Simulation summary

r2SCAN+D3(BJ) predicts that Bi$_8$Te$_9$ in No. 166 (+1% biaxial strain in the (0001) plane) has a lattice strain perpendicular to the (0001) planes of -1.169 %.
PBE gives AlB2-type niobium diboride in No. 191 a D(E) averaged from about 0.2 eV below to about 0.2 eV above E$_F$ of 0.334 states/eV per atom and an average electron speed at the Fermi level of 8.277 10⁵ m/s.
PBE gives ordered Sc$_{0.6}$Al$_{0.4}$N in No. 166 an atomic volume of 10.3 Å3/atom.
TPSS gives Ti3Zn in Pm-3m a D(E) averaged from about 0.2 eV below to about 0.2 eV above E$_F$ of 1.086 states/eV per atom.
LDA gives iron in No. 229 (started as Fmmm) a total magnetic moment per atom of 2.00 μB/atom. Experimentally, it has a saturation moment per atom of 2.22 μB (bulk).
LDA predicts that CuAlH$_4$ in No. 65 has an atomic volume of 7.8 Å3/atom.
MACE-MPA-0 (machine-learned potential) gives GeSi$_2$O$_6$ in No. 5 (+0.8% uniaxial strain along [100]) a strain energy E$_s$ of 0.192 meV atom⁻¹ and a uniaxial stress (tension positive) of 0.575 GPa.
GLLB-SC predicts that antifluorite lithium telluride has a computed E$_g$ of 4.37 eV.
r2SCAN gives LiMo$_3$O$_4$ in No. 65 (at 20 GPa) an atomic volume of 8.9 Å3/atom.
PET-OMat-S (machine-learned potential) gives 21R-zinc sulfide an atomic volume of 20.2 Å3/atom. In the lab, ZnS (4-layer polytype, P63mc) shows a volume of 19.81 Å³/atom (diffraction).
MACE-MPA-0 (machine-learned potential) gives CdMnO$_2$ in No. 47 an atomic volume of 12.7 Å3/atom.
PBE0 gives CsRbSc$_2$Se$_4$ in No. 12 a computed minimum vertical band gap of 3.163 eV.